Calculated properties

Within DFT-PBEsol, BaMnPAs [I4/mmm] (-1.6% biaxial strain in the (110) plane) is found to have a lattice constant a of 3.903 Å, a lattice constant c of 22.72 Å, a density of 5.725 g/cm³, a mean distance to the nearest neighbour of 2.657 Å, a shortest distance from Ba to its first shell of neighbours of 3.261 Å and a longest distance from Ba to its first shell of neighbours of 3.903 Å.
Within DFT-PBEsol, SnSiGeO₆ [P1] is found to have a lattice constant a of 4.894 Å, a lattice constant b of 5.179 Å, a lattice constant c of 5.771 Å, a density of 4.041 g/cm³, a mean distance to the nearest neighbour of 1.706 Å and a shortest distance from Sn to its first shell of neighbours of 1.943 Å.
Within Tersoff (force field), zinc blende gallium arsenide (+2% biaxial strain in the (110) plane, other dimensions held) is found to have a lowest optical phonon at the zone centre (negative if imaginary) of 329.7 cm⁻¹.
Within rigid-ion Morse (force field), rhombohedral BaTiO3 [R3m] (-3% biaxial strain in the (0001) plane) (remark: doubtful) is found to have an energy relative to the unstrained cell of 29.64 meV/atom and a mean in-plane stress, positive in tension of -13.05 GPa.
Within PET-OMat-S (machine-learned potential), Hf₃Zr₄N₇ [C2/m] (+3% biaxial strain in the (100) plane) is found to have an energy relative to the unstrained cell of 27.01 meV/atom and a mean in-plane stress, positive in tension of 11.94 GPa.
Ge3Si5 [Pmm2] (+3% biaxial strain in the (001) plane) was studied in SevenNet-0 (machine-learned potential) (remark: without LO-TO splitting), where its top optical phonon equals 372 cm⁻¹.
titanium dioxide [P3₂21] (+2.4% biaxial strain in the (11-20) plane) was studied in PBEsol+U (remark: doubtful), where its mean electron mass equals 1.28 electron masses. In the lab, unstrained TiO2 (anatase, I41/amd) shows an electron mass of 1 m_e (smallest effective mass, slightly oxygen-deficient).
Within SCAN, Pb2HfZrO6 [Fm-3m] (on the lattice of Pb2HfTiO6) is found to have a mean electron mass of 0.27 electron masses.
Ti₃V₂C₂N₃ [R3m] (+1.8% shear strain between [0001] and [1-100]) was studied in PET-OMat-S (machine-learned potential), where its energy relative to the unstrained cell equals 1.548 meV/atom and its shear stress equals 2.995 GPa.
VCSi [Fdd2] (at 1.5 GPa) was studied in DFT-PBE, where its lattice constant a equals 4.971 Å, its lattice constant c equals 7.255 Å, its density equals 4.841 g/cm³, its mean distance to the nearest neighbour equals 1.996 Å and its mean distance from the V site to its 3 nearest neighbours equals 2.133 Å.
wurtzite indium nitride (+1.2% biaxial strain in the (0001) plane) was studied in GFN1-xTB (tight binding) (remark: without LO-TO splitting), where its top optical phonon equals 424 cm⁻¹. In experiments on InN (F-43m), the highest zone-centre phonon is 457 cm⁻¹ (film, Raman scattering).
Within PET-OMAD-S (machine-learned potential), ordered Ta₀.₅Nb₀.₅N [P6̄] is found to have a volume of 11 Å³ per atom.
Within DFT-PBE, MgMnOSe [Pm] is found to have a net moment of 0.0 μB per atom.
Within DFT-PBEsol, RuNiCu₃ [I4mm] (-0.8% biaxial strain in the (110) plane) is found to have a density of states within about 0.2 eV of the Fermi level of 0.999 states/eV per atom, an energy relative to the unstrained cell of 1.140 meV/atom and a mean in-plane stress, positive in tension of -1.812 GPa.
NbWN2Cl2 [Cm] was studied in vdW-DF-C09, where its calculated band gap equals 0.0 eV.
sodium niobate [R3m] (+2.4% biaxial strain in the (0001) plane) was studied in DFT-PBEsol, where its volume equals 13 Å³ per atom. When unstrained NaNbO3 (Pbcm) is measured, the volume is 11.88 Å³/atom (diffraction).
α-cristobalite-like carbon dioxide [P4₁2₁2] (-3.6% biaxial strain in the (001) plane, other dimensions held) was studied in DFT-r2SCAN, where its mean electron mass equals 0.82 electron masses.
Within PBE+D3(BJ), HfSSe [R3m] (remark: without LO-TO splitting) is found to have a top optical phonon of 324 cm⁻¹.
Within DFT-PBE, Ruddlesden–Popper Sr₄Ti₃O₁₀ is found to have a calculated smallest direct gap of 2.198 eV.
ordered TaSi₀.₅Ge₀.₅ [Pmmm] was studied in DFT-PBEsol, where its energy of formation equals -0.2 eV per atom.
WVO₄ [Pna2₁] was studied in PBE+U, where its energy of formation equals -2.3 eV per atom.
Pb₃Si₃C₄Ge₂ [P3m1] (-3% uniaxial strain along [1-100]) was studied in rev-vdW-DF2, where its density of states within about 0.4 eV of the Fermi level equals 0.190 states/eV per atom, its energy relative to the unstrained cell equals 6.575 meV/atom and its uniaxial stress, positive in tension equals -4.252 GPa.
Within DFT (LDA), LiFeP [P4/nmm] (+4.5% uniaxial strain along [110], other dimensions held) is found to have a calculated band gap of 0.0 eV.
Ge₂Bi₂Te₅ [R3m] (-1% uniaxial strain along [1-100]) was studied in rev-vdW-DF2, where its energy relative to the unstrained cell equals 0.555 meV/atom and its uniaxial stress, positive in tension equals -0.534 GPa.